compound & symmetry & theory & remark & calculated E$_{gap}$ [eV] & experiment \\
\hline
wurtzite ZnTe & - & HSE06 & - & 2.33 & ZnTe (P63mc): band gap 2.3 eV (nanostructure, micro-photoluminescence of single nanowires at room temperature) \\
CdGaSbS & R3m & DD-RSH-CAM with spin-orbit coupling & - & 0.80 & - \\
Bi2Sn3Te6 & R-3m & HSEsol & without spin-orbit coupling & 0.47 & - \\
Ga$_2$TeSe$_2$ & Cc & HSE06 & - & 1.17 & - \\
C$_6$O$_3$N$_6$ & P2$_1$ & HSE06 & - & 3.75 & - \\
Co$_5$Al$_6$ & Immm & r²SCAN & - & 0.00 & - \\
InTeS & P2$_1$ & HSE06 & - & 1.26 & - \\
Sb$_2$AsS$_2$ & C2/m & r²SCAN & - & 0.51 & - \\
VSbO4 & I41/amd & DD-r2SCANH with spin-orbit coupling & - & 2.37 & - \\
LiYSiO4 & P21/c & G0W0 with spin-orbit coupling & - & 8.17 & - \\
AgCdAlTe3 & Cm & r2SCAN+rVV10 & - & 0.92 & - \\
SrPd$_3$O$_6$ & Cmmm & HSE06 & - & 1.06 & - \\
YTa$_7$O$_{19}$ & P$\bar{6}$c2 & HSE06 & - & 4.83 & - \\
BiCuP2Te6 & R-3 & HSE06 with spin-orbit coupling & - & 0.93 & - \\
wurtz-stannite Li$_2$CdSnS$_4$ & - & DD-RSH-CAM with spin-orbit coupling & - & 3.86 & optical gap 3.26 eV (diffuse-reflectance spectroscopy) \\
Ru$_5$Rh$_4$ & I4/mmm & r2SCAN+rVV10 & - & 0.00 & - \\
CaSnCl$_4$ & C2/m & HSE06 & - & 3.89 & - \\
HP-Bi$_2$O$_3$ & - & HSE06 & - & 2.73 & Bi2O3 (phase not stated): band gap 2.8 eV (n-type electrode) \\
MgB$_2$O$_4$ & C2/c & HSEsol & - & 8.84 & - \\
Ba$_2$As$_2$O$_7$ & P$\bar{1}$ & PBE0 & - & 6.36 & - \\
Tb$_7$Cu$_3$Te$_{12}$ & P31m & HSE06 & 4f levels left out & 1.03 & - \\
Mn$_2$FeO$_5$ & Cmcm & HSE06 & - & 0.00 & - \\
CsAg$_5$S$_3$ & Pmma & HSE06 & - & 0.86 & - \\
RbKSbF$_5$ & Cmcm & HSE06 & - & 5.90 & - \\